Simulation summary

CS$_{14}$ [R-3m, No. 166], at 6 GPa by DD-r2SCANH → calculated E$_{gap}$ 3.34 eV
Zr$_{2}$Sn$_{3}$SSe$_{9}$ [P3m1, No. 156] by rev-vdW-DF2 → calculated E$_{gap}$ 0.21 eV
Ti8NiHg3 [P4/mmm], on the lattice of Ti8NiZn3 by HSE → calculated E$_{gap}$ 0.00 eV
IrNa$_{4}$S$_{4}$ [C2/m, No. 12] by r²SCAN (remark: not the ground state) → calculated E$_{gap}$ 0.00 eV
HfAg$_{2}$SeO$_{6}$ [R3, No. 146], in the unit cell of Ag$_{2}$HfTeO$_{6}$ by HSE → calculated E$_{gap}$ 1.93 eV
wurtzite-derived β-GaCuO$_{2}$, -2.4% equibiaxial strain in (010) by r2SCANh (remark: doubtful) → calculated E$_{gap}$ 0.66 eV; vs experiment: GaCuO2 (Pna21): optical gap 1.47 eV (at an unstated temperature, by diffuse reflectance, on a powder)
NbY$_{3}$O$_{7}$ [Cmcm, No. 63], +2.4% equibiaxial strain in (001) by HSE → calculated E$_{gap}$ 4.45 eV
9R perovskite BaSiO$_{3}$, +0.75% equibiaxial strain in (0001) by HSE → calculated E$_{gap}$ 5.19 eV
Ba4CuAuSb2 [P4/mmm], on the lattice of Ba4CuAuAs2 by HSE12s → calculated E$_{gap}$ 0.49 eV
GaInNi$_{6}$N [P4/nmm, No. 129] by r²SCAN → calculated E$_{gap}$ 0.00 eV
CS$_{2}$ [Pa-3, No. 205], -1.6% equibiaxial strain in (001) by rev-vdW-DF2 → calculated E$_{gap}$ 2.91 eV
Ta$_{3}$Ti$_{3}$Si$_{4}$ [Amm2, No. 38] by BLYP → calculated E$_{gap}$ 0.00 eV
ordered SnCd$_{0.5}$Hg$_{0.5}$S$_{2}$ [P2/m, No. 10] by r²SCAN → calculated E$_{gap}$ 0.00 eV
Zr3Pt4P4 [I-42m] by TASK → calculated E$_{gap}$ 1.29 eV
GaIn$_{2}$PtZr$_{4}$ [I4/mmm, No. 139] by HSE03 → calculated E$_{gap}$ 0.00 eV
VBiO$_{4}$ [Cmcm, No. 63] by HSE → calculated E$_{gap}$ 3.19 eV
α-SnSe [Pnma], +0.75% uniaxial strain along [001] by r2SCANh → calculated E$_{gap}$ 1.26 eV; vs experiment: unstrained SnSe (orthorhombic, Pnma): band gap 0.9 eV
Ga$_{6}$Sr$_{4}$O$_{12}$S [I-43m, No. 217], +2.25% equibiaxial strain in (001) by GGA-PBEsol → calculated E$_{gap}$ 2.40 eV
RuKCs$_{2}$C$_{6}$N$_{6}$ [Fm-3m, No. 225] by AM05 → calculated E$_{gap}$ 0.00 eV
RbCrS2O8 [P-3] by LC-ωPBE → calculated E$_{gap}$ 10.78 eV
Bi$_{2}$Ca$_{5}$O$_{2}$ [P4/mmm, No. 123], +3.6% equibiaxial strain in (001) by evGW0@r2SCAN → calculated E$_{gap}$ 2.40 eV
RuSr$_{3}$O$_{6}$ [C2/m, No. 12] by GAM → calculated E$_{gap}$ 0.00 eV
Zr2Ti2S7Se [Cm], at 4 GPa by HSE12s → calculated E$_{gap}$ 0.25 eV
C3H6N8 [P-1], at 0.5 GPa by r²SCAN → calculated E$_{gap}$ 4.29 eV